At the DFT (PBE) level, cubic GeTe (remark: doubtful: the gap is so narrow that the bands may be crossed or inverted) shows a calculated min. direct gap of 0.086 eV.

At the DFT (PBE) level, NbV (Cmmm) (sheared by +1.5% between the [100] and [001] axes) shows a calculated bandgap energy of 0.0 eV.

According to DFT-LDA, SnPbS2 (P4mm) has a calculated bandgap energy of 0.4 eV. Experimentally, SnPbS2 (Pnma) has an optical gap of 1.05 eV.

According to GFN1-xTB (tight binding), rock-salt InN (Fm-3m) (ε = +1.6% along [001], all other strain components zero) has a min. optical phonon freq. at Γ (imag. as negative) of 218.9 1/cm.

At the CHGNet 0.3.0 (machine-learned potential) level, Li2VNbO6 (R-3) shows a G_Hill of 74.89 GPa, a Hill-averaged Young's modulus of 190.2 GPa, an elastic stiffness constant C11 of 237.8 GPa, an elastic stiffness constant C12 of 75.71 GPa, an elastic stiffness constant C13 of 98.19 GPa and an elastic stiffness constant C33 of 222.3 GPa.

At the SevenNet-0 (machine-learned potential) level, rock-salt CaO (Fm-3m) (remark: without LO-TO splitting) shows a top zone-centre optical mode of 235 1/cm. In the lab, CaO (Fm-3m) shows a highest zone-centre phonon of 295 cm⁻¹ (infrared dielectric response).

According to DFT (PBEsol), BaSrHf2O6 (P4/mmm) (under biaxial strain of +3% in the (001) plane, other dimensions fixed) has a mean in-plane stress σ_∥ (positive = tensile) of 11.05 GPa.

At the r2SCAN meta-GGA level, NbP (P63/mmc) (started as NiAs type) (remark: doubtful) shows an average electron speed at the Fermi level of 3.401 10⁵ m/s.

According to DFT (PBE), Mo4Ag (Fmmm) (-1.5% strain applied along the [010] axis) has a d_max from Mo to its first coordination shell of 3.260 angstrom and an avg. transverse strain ε_T of 0.470 %.

According to r2SCAN meta-GGA, a two-dimensional (2D) nanosheet of Ga2SeTe2 (remark: doubtful) has an electron work function of 5.5 eV.

According to GFN1-xTB (tight binding), 2H-WSe2 (P63/mmc) (sheared by +3% between the [1-100] and [0001] axes) (remark: doubtful) has an average electron effective mass of 0.55 mₑ.

According to DFT (PBEsol), K3NaCrCl6 (R-3m) (at 2 GPa) has a density of states within about 0.4 eV of the Fermi energy of 0.224 states/eV per atom, a spin polarization P close to the Fermi level of 100 % and a largest local spin magnetic moment μ_spin of 3.580 Bohr magnetons.

At the rev-vdW-DF2 level, NaLiNb2O6 (R3) (remark: doubtful: the k-points may have missed a band edge, or a crossing of bands) shows an average electron effective mass of 1.30 mₑ.

According to PBE+D3, Mg3Sn2O5 (Immm) (remark: doubtful: it includes the strain energy of another functional's geometry) has a ΔH_f of -2.0 eV per atom.

According to r2SCAN meta-GGA, a two-dimensional (2D) nanosheet of BiSbSeTe2 (remark: doubtful) has a valence band maximum below the vacuum level of 5.8 eV.

At the DFT-LDA level, Na6CdBr8 (Fm-3m) (remark: doubtful: it includes the strain energy of another functional's geometry) shows a ΔH_f of -1.7 eV per atom.

At the MACE-MPA-0 (machine-learned potential) level, AgCo2Sn (F-43m) shows a volume per atom of 15 Å3/atom.

According to MEAM (force field), Fe3CoNi8 (Pmmm) has a min. optical phonon freq. at Γ (imag. as negative) of 104.0 1/cm.

At the rev-vdW-DF2 level, a two-dimensional (2D) nanosheet of GaTe (biaxial in-plane strain ε = +0.75%) shows a harmonic mean of the directional hole effective masses of 1.720 mₑ, a strain-induced change in total energy of 0.899 meV atom⁻¹ and an avg. in-plane σ_2D (tension > 0) of 0.511 N/m.

At the PET-MAD-S 1.6 (machine-learned potential) level, 4H-SiC (P63mc starting geometry (form 1)) shows a relative energy vs. the R3m polymorph of 1.47 meV atom⁻¹.

At the MACE-MPA-0 (machine-learned potential) level, MgTaO3 (Pm-3m) shows a ΔH_f of -2.4 eV per atom.

According to DFT (PBE), LiNbO3 (R3m) (remark: without LO-TO splitting) has a top zone-centre optical mode of 694 1/cm. Experimentally, LiNbO3 (R-3) has a highest zone-centre phonon of 738 cm⁻¹ (powder, Raman scattering).

At the r²SCAN+D3(BJ) level, Hf2ZrSe4Te2 (P3m1) (+1% equibiaxial strain in (0001)) shows a relative change in the (0001) interplanar spacing of -0.508 %.

According to PET-OMAD-S (machine-learned potential), CuAu-ordered Ga0.5Al0.5As (P-4m2) (-1% equibiaxial strain in (001)) has a strain-induced change in total energy of 1.412 meV atom⁻¹ and a mean in-plane stress σ_∥ (positive = tensile) of -1.001 GPa.